{"formula": "BN", "sg": "R3m", "xc": "DFT (PBE)", "mean atomic volume [Å3/atom]": 11.8, "expt.": "BN (F-43m): volume = 5.91 Å³/atom (diffraction)"}
{"formula": "hexagonal Ti2Bi2Po2S3", "sg": "P-6m2", "xc": "rev-vdW-DF2", "maximum magnetic moment on an individual atom [μB]": 0.45, "magnetization [T]": 0.00, "magnitude of the spin polarization at the Fermi level [%]": 0.0, "magnetic energy difference ΔE = E_other − E_FM (lowest-energy other order) [meV per magnetic atom]": -17}
{"formula": "orthorhombic MoScB3", "sg": "Cmcm", "xc": "r2SCAN meta-GGA", "ΔE_f [eV/atom]": -0.76}
{"formula": "orthorhombic Al3GaSc", "sg": "Cmmm", "xc": "r2SCAN meta-GGA", "mean atomic volume [Å3/atom]": 16.8}